DFT results

Co5Cu (P-6m2), +1.5% biaxial strain in the (0001) plane
functional: PBE
cell volume per atom: 11.2 A^3/atom

TiO2 (P42/nmc)
functional: LAK
cell volume per atom: 10.1 A^3/atom
experimental value: TiO2 (P42/mnm): volume 10.41 Å³/atom (diffraction)

AlAs2In2Sb (P3m1)
functional: r2SCAN
cell volume per atom: 28.7 A^3/atom

AlRh4Ti3 (Im-3m)
functional: LAK
cell volume per atom: 15.0 A^3/atom

O6Si2Ti (C222), -1.5% (100) biaxial strain
functional: PET-MAD-S 1.6 (machine-learned potential)
cell volume per atom: 15.3 A^3/atom

Hf2SSe3 (P-3m1), +2% (0001) biaxial strain
functional: PBE+D3(BJ)
cell volume per atom: 24.3 A^3/atom

InNaTe2 (I4/mcm)
functional: r2SCAN
cell volume per atom: 31.6 A^3/atom
experimental value: volume 31.53 Å³/atom (diffraction)

O6Pb2TiZr (P4mm), -2.4% (001) biaxial strain
functional: r2SCAN+rVV10
cell volume per atom: 13.5 A^3/atom